Task: estimate the DFT (PBE) result for a (11-20) film of Ca2N (about 9 Å thick, with Ba for the outermost Ca).
Answer: E_vac − EF 2.04 eV

Task: estimate the r2SCAN meta-GGA result for a (010) film of NiGe (about 10 Å thick).
Answer: E_vac − EF 4.67 eV

Q: What does DFT (PBEsol) give for the (001) surface of WMo2Si6 (C222) (6.6 Å film)?
A: The E_vac − EF is 4.31 eV.

Q: What does DFT (PBE) give for the (110) surface of B2 NiAl (Pm-3m) (10.2 Å film)?
A: The E_vac − EF is 4.76 eV.
In experiments on it, the work function is 4.81 eV (CsCl structure (B2), (110) face, photoemission low-energy cutoff).

Task: estimate the vdW-DF-cx result for the (100) face of monoclinic Ti2GeSi3 (No. 5) (4.2 Å thick film).
Answer: E_vac − EF 4.36 eV

Task: estimate the DFT-LDA result for the (100) face of tetragonal CaPd2Ge2 (calcium palladium germanide) (No. 139) (4.4 Å thick film).
Answer: E_vac − EF 4.31 eV

Task: estimate the DFT (PBE) result for the (110) face of rock-salt hafnium nitride (No. 225) (11.3 Å thick film).
Answer: E_vac − EF 3.65 eV
Experimentally, HfN (Fm-3m) has a work function of 3.7 eV.

Task: estimate the DFT (PBE) result for In_Mo in a sheet of WMoTe4 (tungsten molybdenum telluride) (1/6 substitution) (remark: doubtful).
Answer: E_vac − EF 4.61 eV

Q: What does r2SCAN+D3(BJ) give for the (10-11) face of rhombohedral Li-Ga compound Li3Ga2 (No. 166) (10.9 Å thick film)?
A: The E_vac − EF is 3.07 eV.

Task: estimate the DFT-LDA result for the (010) face of monoclinic Ru-Pt-Ni compound Ru2PtNi (No. 8) (4.0 Å thick film).
Answer: E_vac − EF 5.09 eV

Task: estimate the AM05 result for the (110) face of fluorite-type titanium hydride (10.8 Å thick film).
Answer: E_vac − EF 2.71 eV

Task: estimate the DFT-LDA result for the (10-10) face of hexagonal TiCrP (titanium chromium phosphide) (No. 189) (16.6 Å thick film) (remark: doubtful).
Answer: E_vac − EF 3.87 eV

Q: What does DFT-LDA give for the (10-11) face of rhombohedral Ni-Al compound NiAl4 (No. 166) (4.9 Å thick film)?
A: The E_vac − EF is 4.30 eV.

Task: estimate the PBE+D3(BJ) result for a 2D slab of rhombohedral GaSbTe3 (No. 160) (3 layers thick) (remark: doubtful).
Answer: E_vac − EF 4.54 eV

Q: What does r2SCAN+rVV10 give for the (110) face of rock-salt scandium monosulfide (No. 225) (5.5 Å thick film)?
A: The E_vac − EF is 2.81 eV.

Task: estimate the revPBE+D3(BJ) result for the (0001) surface of Mg3Au (P63/mmc) (12.7 Å film).
Answer: E_vac − EF 3.22 eV

Q: What does r2SCAN meta-GGA give for the (010) face of B27-titanium monoboride (7.6 Å thick film)?
A: The E_vac − EF is 3.92 eV.

Task: estimate the WC result for the (001) surface of Co2NiSi6 (Immm) (11.2 Å film).
Answer: E_vac − EF 4.89 eV

Q: What does PW91 give for the (11-20) face of rhombohedral In-Ga-Bi compound InGaBi2 (No. 166) (4.3 Å thick film)?
A: The E_vac − EF is 4.31 eV.

Task: estimate the r2SCAN meta-GGA result for the (11-20) surface of TaSiC2 (R3m) (4.8 Å film).
Answer: E_vac − EF 4.44 eV

Q: What does DFT (PBEsol) give for the (10-10) surface of PdCo2Si6 (P-3m1) (9.8 Å film)?
A: The E_vac − EF is 5.00 eV.

Task: estimate the DFT (PBEsol) result for a 2D slab of SnGeBi4Se8 (remark: doubtful).
Answer: E_vac − EF 5.52 eV

Task: estimate the PBE+D3(BJ) result for the (110) face of monoclinic In4AlN5 (indium aluminum nitride) (No. 12) (6.1 Å thick film).
Answer: E_vac − EF 4.69 eV

Task: estimate the MS2 result for the (110) face of bcc iron (10.0 Å thick film).
Answer: E_vac − EF 4.85 eV
In experiments on it, the work function is 5 eV (single crystal, (110) face).

Q: What does DFT (PBE) give for the (110) surface of RuCuAl2 (P4/mmm) (8.5 Å film)?
A: The E_vac − EF is 4.73 eV.

Task: estimate the DFT (PBEsol) result for a sheet of VSnSe3S.
Answer: E_vac − EF 5.40 eV

Q: What does optB88-vdW give for the (100) face of orthorhombic Nb2C (diniobium carbide) (No. 62) (5.4 Å thick film)?
A: The E_vac − EF is 3.55 eV.

Task: estimate the DFT (PBEsol) result for a neutral W vacancy (site 2 of 2) in a sheet of NbW2S3Se3 (27-atom cell) (remark: doubtful).
Answer: E_vac − EF 5.55 eV

Task: estimate the DFT-LDA result for a (10-10) film of Ru (about 12 Å thick).
Answer: E_vac − EF 5.17 eV

Q: What does DFT (PBEsol) give for the (110) face of B2 AlPd (8.6 Å thick film)?
A: The E_vac − EF is 4.80 eV.

Task: estimate the DFT (PBE) result for the (0001) face of rhombohedral Al-Ni compound Al3Ni2 (No. 166) (9.9 Å thick film).
Answer: E_vac − EF 4.28 eV

Task: estimate the DFT (PBE) result for the (11-20) surface of TiCrSe2 (P-3m1) (3.6 Å film).
Answer: E_vac − EF 4.18 eV